Crystal, Space group, Case, observed, Theory, Remark, Result
Al₃Ni₂CoRu₂(11-20) surface, R3m, 10.2 Å thick layer, -, BLYP, doubtful: it includes the strain energy of another functional's geometry, surface energy 1.49 J/m2
SrRbCl₃, P4/mbm, -, -, DFT-r2SCAN, -, shear modulus (Hill average) 10.02 GPa; Young's modulus (Hill average) 26.24 GPa; elastic constant C11 29.66 GPa; elastic constant C12 20.85 GPa; elastic constant C13 11.68 GPa; elastic constant C33 63.35 GPa
ScSi₂TaO₈, I-4, "neutral Ta antisite on the Si site (Ta_Si) (site 1 of 2), periodic cell with 24 atoms", -, DFT-r2SCAN, -, mean outward shift of the defect site's first shell of neighbours 0.202 Å; largest shift of a host atom 0.209 Å
ordered Cd₀.₈Zn₀.₂S₀.₈Se₀.₂(11-20) surface, R3m, 6.1 Å thick layer, -, DFT (LDA), -, ionization potential 5.96 eV
ZrNa₂F₆, P-31m, "neutral Zr self-interstitial (Zrᵢ), periodic cell with 27 atoms", -, DFT-HSE06, -, computed widest gap near the Fermi level 5.837 eV; computed gap between filled and empty levels 1.109 eV; net spin moment of the cell 2 μB; largest spin moment on one atom 0.670 μB
Cd5SeTe4, Cm, -, "Cd5SeTe4 (alloy, F-43m): band gap = 1.43 eV (photoluminescence)", DFT-r2SCAN, -, computed widest gap near the Fermi level 1.006 eV; computed gap between filled and empty levels 1.006 eV
ordered W₀.₅Mo₀.₅CuAl₄, P312, "In-for-Al substitution (In_Al) (next to 6 Al, 3 Cu and 3 W), on 1 of 24 sublattice sites", -, vdW-DF3-opt1, -, density of states within about 0.4 eV of the Fermi level 0.575 states/eV per atom
Au3In2Sn, P21/m, "(010) surface, 3.8 Å film", -, DFT-r2SCAN, -, computed band gap 0.00 eV
Co₃Ru₂(1 0 0) surface, C2/m, 7.2 Å thick layer, -, mBEEF, -, magnetic moment 1.60 μB/atom
Mg₂CaP₂O₈(10-11) surface, P-3, 7.7 Å thick layer, -, AM05, -, ionization potential 6.25 eV
ordered PbS₀.₂Se₀.₆Te₀.₂, Cm, -, -, PET-OMAD-S (machine-learned potential), without LO-TO splitting, highest zone-center phonon 171 cm-1
YAuIn, P-62m, "(10-10) surface, 6.6 Å film", -, DFT (LDA), doubtful, density of states within about 0.2 eV of the Fermi level 1.114 states/eV per atom